{"formula": "ordered PtS0.5Se1.5", "sg": "P2/m, No. 10", "xc": "r2SCAN+D3(BJ)", "remark": "doubtful: the gap is so narrow that the bands may be crossed or inverted", "calculated band gap Eg [eV]": 0.11}
{"formula": "TaMo3S8", "sg": "Imm2, No. 44", "xc": "PBE+D3(BJ)", "mean atomic volume [A^3/atom]": 17.6}
{"formula": "ordered In0.25Sc0.5Al0.25N", "sg": "P-4m2, No. 115", "case": "under biaxial strain of +0.75% in the (001) plane", "xc": "r²SCAN", "effective mass of electrons [mₑ]": 0.32}
{"formula": "CrB-type calcium monosilicide", "measured": "a = 4.59, b = 10.795, c = 3.91 Å (diffraction, on the paper's own axes), density = 2.32 g/cm³ (orthorhombic)", "xc": "PBEsol", "lattice parameter a [Å]": 4.481, "length of lattice vector b [Å]": 10.65, "c-axis length [Å]": 3.866, "theoretical density [g/cm^3]": 2.453, "mean nearest-neighbor separation [Å]": 2.742}
{"formula": "NaBiZr2O6", "sg": "Pmm2, No. 25", "xc": "PBEsol", "effective mass of electrons [mₑ]": 0.50}
{"formula": "ordered In0.75Al0.25As", "sg": "Pm, No. 6", "xc": "PET-OMat-S+D3(BJ) (machine-learned potential)", "mean atomic volume [A^3/atom]": 27.0}
{"formula": "Mn2CoNi", "sg": "Pmmm", "xc": "AM05", "electronic DOS in a window of about ±0.4 eV centered on the Fermi energy [states/eV per atom]": 1.298, "maximum spin magnetic moment on a single atom [Bohr magnetons]": 2.148}
{"formula": "LiCrS2", "sg": "C2/m, No. 12", "case": "under biaxial strain of +0.8% in the (001) plane", "xc": "HSE06", "net magnetic moment μ [μB per atom]": 0.00}
{"formula": "In2SeS", "sg": "P3m1", "xc": "RPBE+D3", "calculated band gap Eg [eV]": 0.62}
{"formula": "3C-silicon carbide", "sg": "F-43m, No. 216", "case": "under biaxial strain of +0.5% in the (111) plane", "measured": "unstrained SiC (3C (zinc blende), F-43m): highest zone-centre phonon = 797.5 cm⁻¹ (292 K, FTIR reflectance)", "xc": "PET-OMat-S (machine-learned potential)", "remark": "without LO-TO splitting", "highest-frequency Γ mode without LO–TO splitting [cm⁻¹]": 776}
{"formula": "ordered LiPTe1.5S1.5", "sg": "Cm, No. 8", "xc": "PBE", "E_f [eV per atom]": -0.34}
{"formula": "Sn2PbSi5", "sg": "Pm", "xc": "LAK", "calculated band gap Eg [eV]": 0.20}